Simulation summary

At the HSE06 level, Ca4Au4Bi3As (Imm2) shows an E_form of -0.75 eV atom⁻¹. According to r2SCAN, KRb₄CuO₂Se (P4/mmm, tetragonal) has a lowest ω_opt(Γ) (< 0 if imaginary) of 32.75 cm⁻¹. At the r2SCAN level, ScBiO3 (Cc) (-1.5% biaxial strain in the (001) plane) (remark: without LO-TO splitting) shows an ω_max(Γ) of 672 cm⁻¹. At the r2SCAN level, CsRbPbBrI3 (Imm2) shows an ε∞ (isotropic average) of 3.732 and an isotropically averaged refractive index n(λ → ∞) of 1.932. At the HSE06 level, MgCdSn2P2As2 (P1) shows a theoretical minimum direct band gap of 1.217 eV. At the LC-ωPBE level, In₆NP₂As₃ (P3m1, trigonal) (+2% biaxial strain in the (0001) plane, other dimensions held) shows a theoretical minimum direct band gap of 3.857 eV, a strain energy Es of 11.73 meV/atom and a half-trace of the in-plane stress tensor (compression negative) of 3.769 GPa. At the HSE06 level, TaNi (P4/nmm, tetragonal) shows an electronic density of states near the Fermi level (within about 0.2 eV) of 0.413 states/eV per atom, an average electron speed at the Fermi level of 5.692 10⁵ m/s, an arithmetic mean of the Voigt and Reuss shear moduli of 97.73 GPa, a polycrystalline Young's modulus (Hill) of 256.7 GPa, an elastic modulus C11 of 317.8 GPa and an elastic modulus C12 of 191.4 GPa. At the r²SCAN+D4 level, ordered Mg₀.₅Cd₀.₅Se (P4̄m2, tetragonal) (-0.75% biaxial strain in the (100) plane) shows an ε∞ (isotropic average) of 5.203 and an isotropically averaged refractive index n(λ → ∞) of 2.281. At the LDA level, HfZnGa2 (P4/mmm) shows a lowest ω_opt(Γ) (< 0 if imaginary) of 121.0 cm⁻¹. According to MACE-MPA-0 (machine-learned potential), Pb4STe3 (C2/m) (+1.5% uniaxial strain along [010]) has a strain energy Es of 0.993 meV/atom and a uniaxial stress (tension positive) of 0.642 GPa. At the PBEsol level, Be₂Zn₂TeSe₃ (Pm, monoclinic) (-1% biaxial strain in the (100) plane) shows an atomic volume of 20.5 Å^3/atom. According to rVV10, Hg₂Ga₂S₃Te (P3m1, trigonal) (at 1 GPa) has a lattice constant a of 4.080 Å, a c-axis length of 14.72 Å, a mass per unit volume of 5.984 g/cm3, a mean nearest-neighbour distance of 2.557 Å and an average of the 4 shortest interatomic distances from the Hg site of 2.547 Å. At the HSE06 level, RbFeS₂ (C2/c, monoclinic) shows an atomic volume of 28.5 Å^3/atom. At the r2SCAN level, IrCuAl₂ (Fm3̄m, cubic) shows a theoretical band gap of 0.00 eV. According to GFN1-xTB (tight binding), Ga₂Al₂BP₅ (R3m, rhombohedral) (+1.5% biaxial strain in the (10-10) plane, other dimensions held) has a strain energy Es of 5.164 meV/atom and a half-trace of the in-plane stress tensor (compression negative) of 2.658 GPa. According to HSE06, BeCd₂HgTe₄ (I4̄2m, tetragonal) has a mass per unit volume of 6.230 g/cm3, a mean nearest-neighbour distance of 2.603 Å, a lattice constant a of 6.318 Å, a c-axis length of 12.62 Å, a mean separation ⟨d⟩ between cadmium and its 4 closest neighbors of 2.824 Å and a mean separation ⟨d⟩ between mercury and its 4 closest neighbors of 2.860 Å. At the WC level, CsMg₄P₃ (P4/mmm, tetragonal) shows a theoretical band gap of 1.26 eV. At the PBEsol level, CuRhO₂ (C2/m, monoclinic) shows an arithmetic mean of the Voigt and Reuss shear moduli of 46.15 GPa, a polycrystalline Young's modulus (Hill) of 127.9 GPa, a ν_VRH of 0.386, a longitudinal sound speed in the polycrystalline material of 5.894 km/s, a polycrystalline shear wave velocity of 2.542 km/s and a Debye temperature derived from elastic moduli of 378.4 K. At the PBEsol level, ordered SrBr₁.₇₅Cl₀.₂₅ (Pm, monoclinic) shows a bulk elastic modulus of 20 GPa. At the r2SCAN level, MgHg₂ZnTe₄ (Pmm2, orthorhombic) (on the lattice of CdHg2ZnTe4) shows a theoretical band gap of 0.70 eV. According to r2SCAN, La₆MnZnN₂ (I4/mmm, tetragonal) (-1.2% biaxial strain in the (110) plane) has a net magnetization of 0.22 μB per atom. At the LDA level, CaRh₃GaGe (P6̄m2, hexagonal) shows an E_form of -0.70 eV atom⁻¹. According to SCAN+rVV10, Hf3S3Se2Te (R3) has an E_form of -1.54 eV atom⁻¹. According to PBEsol, LaPtGeN (P4/nmm, tetragonal) has an electrical resistivity at 300 K of 52.1 uOhm cm. At the r2SCAN level, GaSiO₃ (P3̄1m, trigonal) (+0.75% shear strain between [0001] and [11-20]) shows a strain energy Es of 0.089 meV/atom and a shear stress σs of 0.333 GPa. According to HISS+SOC, Au₂Te₂S (C2/m, monoclinic) (remark: doubtful) has a theoretical minimum direct band gap of 1.158 eV. At the r2SCAN level, GePtS₂Se₂ (Imm2, orthorhombic) shows a mass per unit volume of 6.290 g/cm3, a mean nearest-neighbour distance of 2.436 Å, a lattice constant a of 7.074 Å, a cell parameter along the b axis of 7.272 Å, a c-axis length of 10.05 Å and an average of the 6 shortest interatomic distances from the Ge site of 2.482 Å. At the r2SCAN level, Cs2SeF2Br4 (I4/mmm) shows a hole eff. mass (directional harmonic avg.) of 1.440 mₑ and a highest Γ-point phonon frequency of the simulation cell of 449.3 cm⁻¹. At the AM05 level, Ti2Cd (I4/mmm) shows an electronic density of states near the Fermi level (within about 0.2 eV) of 0.655 states/eV per atom and an average electron speed at the Fermi level of 2.862 10⁵ m/s. Measurements on ZnIn2Se4 (alloy, I-42m) find a smallest direct gap of 1.82 eV. At the HSE06 level, ZnIn₂Se₄ (P4̄2m, tetragonal) shows a theoretical minimum direct band gap of 1.845 eV and a hole eff. mass (directional harmonic avg.) of 0.356 mₑ. At the optB88-vdW level, WAu5 (P2/m) shows an atomic volume of 17.8 Å^3/atom. At the vdW-DF2 level, antiperovskite Ca₃SnO (Pm3̄m, cubic) (+1.5% biaxial strain in the (111) plane) (remark: without LO-TO splitting) shows an ω_max(Γ) of 271 cm⁻¹.